Calculated properties

## Al4HfZrC5 (space group R3m), -1.5% biaxial strain in the (0001) plane
r2SCAN results
volume: 11.6 Å³/atom

## ZrNbSi2 (space group Pmmm)
PBEsol results
volume: 16.4 Å³/atom

## Sr2OBr2 (space group Cmmm)
PBE results
remark: doubtful
hole mass (harmonic mean over directions): 1.488 m_e

## L12 Fe3Pd (space group Pm-3m)
PET-OMat-S (machine-learned potential) results
volume: 12.9 Å³/atom
measured: volume = 13.91 Å³/atom (diffraction)

## α-quartz silicon dioxide (space group P3_121), +3% biaxial strain in the (11-20) plane
PBE results
volume: 14.2 Å³/atom
measured: unstrained SiO2 (P3121): volume = 12.56 Å³/atom (diffraction)

## ordered In0.5Ga0.5N (space group P3m1), -1% biaxial strain in the (0001) plane
PBEsol results
volume: 13.2 Å³/atom

## K2TaBiO6 (space group P4/mmm), at 4 GPa
PBEsol results
lattice constant a: 4.049 Å
lattice constant c: 8.102 Å
density: 7.051 g/cm³
mean distance to the nearest neighbour: 2.164 Å
mean distance from the Bi site to its 6 nearest neighbours: 2.051 Å

## AgBSi (space group P6_3/mmc), at 7.5 GPa
PET-OMAD-S (machine-learned potential) results
volume: 13.0 Å³/atom